First-principles data

SiS<sub>2</sub> (silicon disulfide) (P2<sub>1</sub>/c) / HSE06+D3(BJ) / mean atomic volume 22 Å³/atom; vs observed: SiS2 (I-42d): volume 21.34 Å³/atom (diffraction)
LiZnPO<sub>4</sub> (lithium zinc phosphate) (I-4), ε_[100] = -1%, uniaxial / MACE-MPA-0 (machine-learned potential) / mean atomic volume 12 Å³/atom; vs observed: unstrained LiZnPO4 (Cc): volume 11.97 Å³/atom (diffraction)
BaFe<sub>2</sub>Se<sub>4</sub> (I4/m) / r2SCAN (remark: not the ground state; without LO-TO splitting) / ω<sub>max</sub>(Γ) 308 cm-1
Rh<sub>2</sub>Ni<sub>3</sub> (Immm), -1.5% (100) biaxial strain / optB88-vdW / density of states N(E) averaged over approximately E<sub>F</sub> ± 0.2 eV 1.958 states/eV per atom / spin polarisation of the electronic states near the Fermi level -0.78 % / maximum atom-resolved spin moment 0.262 μ_B
TaTe<sub>4</sub> (tantalum tetratelluride) (P4/mcc) / PBEsol / Hill shear modulus 21.25 GPa / VRH-averaged elastic modulus E 54.10 GPa / C<sub>11</sub> 88.19 GPa / C<sub>12</sub> 20.15 GPa / C<sub>13</sub> 12.17 GPa / C<sub>33</sub> 92.46 GPa
Ca<sub>4</sub>AsSbO (I4mm) / r2SCAN / wavenumber of the lowest-lying optical phonon at the Brillouin zone centre (negative if imaginary) 90.82 cm-1
AuCu<sub>2</sub>SbS<sub>4</sub> (I-42m), ε_[001] = -1%, uniaxial / MGGAC / calculated bandgap 0.0 eV
In<sub>2</sub>GaAl<sub>2</sub>As<sub>5</sub> (I-4m2) / DD-r²SCANH+SOC / calculated E<sub>g</sub>^dir 1.335 eV